{"formula": "cubic CsSnBr₃", "xc": "WC", "calculated band gap [eV]": 0.57}
{"formula": "Bi2RuFeO6", "sg": "R3", "xc": "AM05", "calculated band gap [eV]": 0.00}
{"formula": "cubic GeTe", "xc": "GGA-PBE", "calculated band gap [eV]": 0.30, "experimental value": "GeTe (distorted rock salt, R3m): band gap = 0.6 eV"}
{"formula": "tetragonal HfZn₂Al", "sg": "P4/mmm", "xc": "GGA-PBEsol", "calculated band gap [eV]": 0.00}
{"formula": "orthorhombic HfZrO₄", "sg": "Pmmn", "xc": "GW (G₀W₀@PBE)", "calculated band gap [eV]": 5.85}
{"formula": "hexagonal Cs₂Se", "sg": "P6₃/mmc", "xc": "GW (G₀W₀@PBEsol)", "calculated band gap [eV]": 3.15}
{"formula": "Hf2ZrNbO8", "sg": "Pmm2", "case": "-0.8% biaxial strain in the (001) plane", "xc": "GGA-PBEsol", "calculated band gap [eV]": 0.00}
{"formula": "orthorhombic Y₂Sc₂InGa₂N₇", "sg": "Imm2", "case": "(010) plane strained biaxially by +2%", "xc": "HSEsol", "calculated band gap [eV]": 2.03}
{"formula": "tetragonal KAgIn₂Te₄", "sg": "I4̄", "xc": "GGA-PBE", "calculated band gap [eV]": 0.46}
{"formula": "cubic PbZrO₃", "sg": "Pm3̄m", "case": "relaxed from Pmmm", "xc": "LDA", "calculated band gap [eV]": 2.30}
{"formula": "tetragonal Sn₂InTaO₆", "sg": "P4/mmm", "xc": "HSE06@PBE", "calculated band gap [eV]": 2.73}
{"formula": "orthorhombic Li₂CoCl₄", "sg": "Cmmm", "xc": "HSE", "remark": "doubtful: the run may have ended in a false, metastable or unconverged electronic or spin state", "calculated band gap [eV]": 3.54}